Compound & Space group & System & Functional & Remark & Average volume per atom [Å^3/atom] & measured \\
\hline
hcp rhodium & - & - & r2SCAN+rVV10 & - & 13.7 & Rh (Fm-3m): volume = 13.75 Å³/atom (diffraction) \\
Nb5CoZn4 & P4/mmm & - & r2SCAN+rVV10 & - & 15.5 & - \\
V₃Fe & Pm3̄n & - & PET-OMat-S (machine-learned potential) & - & 12.5 & - \\
VMo₃Se₇Te & P3m1 & - & r2SCAN+D3(BJ) & - & 21.0 & - \\
NaZrPO₅ & C2/c & - & r²SCAN & - & 12.8 & - \\
NbCr2Se5S & Cm & -0.5% uniaxial strain along [010] & rev-vdW-DF2 & - & 20.0 & - \\
VWO5 & C2/c & - & MACE-MPA-0 (machine-learned potential) & doubtful: it relaxed to a cell whose proportions differ from the given one's by over 8% & 15.7 & - \\
VNi2Al & P4/mmm & - & PBEsol & - & 11.6 & - \\
β-bismuth oxide & - & +1% biaxial strain in the (001) plane & PBEsol & - & 17.0 & unstrained Bi2O3 (P-421c): volume = 16.91 Å³/atom (diffraction) \\
C6H3Cl3 & C2/c & -1.6% biaxial strain in the (001) plane & r2SCAN+rVV10 & - & 13.9 & - \\
C₁₁H₂₄Cl₆Ga₂Te₂ & P1̄ & - & r2SCAN+D3(BJ)-ATM & doubtful: the cell isn't fully relaxed & 13.1 & - \\
CuTe₅ & Cmmm & - & PBEsol & - & 28.4 & - \\
SbSe & Imm2 & -4.5% biaxial strain in the (010) plane & r2SCAN+D3(BJ) & - & 26.9 & - \\
CsClF2 & P63/mmc & - & BLYP & - & 32.2 & - \\
MgHgTe₂ & Pmn2₁ & - & HSE06 & - & 34.5 & - \\
Ti₅Mo₄Al & P4/mmm & - & r2SCAN-L & - & 16.0 & - \\
SrCu₂O₃ & Cmmm & - & PBEsol & - & 13.1 & - \\
V2Nb2S5Se3 & Pm & spins alternating (001) planes & rev-vdW-DF2 & - & 19.1 & - \\
HgZn₄S₂Te₃ & Cm & -2.25% biaxial strain in the (001) plane & PBEsol & - & 24.8 & - \\
ZrPdSb & Pnma & - & PBEsol & - & 19.2 & volume = 19.17 Å³/atom (diffraction) \\
C₆H₈N₂O₂ & P2₁/c & - & rVV10 & - & 8.5 & volume = 9.31 Å³/atom (293 K, diffraction) \\
WAu & Pm3̄m & - & r²SCAN & - & 16.6 & - \\
V₄Mo₃Cu & P4/mmm & - & PBEsol & - & 13.7 & - \\
Pd5Zn3 & Cmmm & - & PBEsol & - & 14.0 & - \\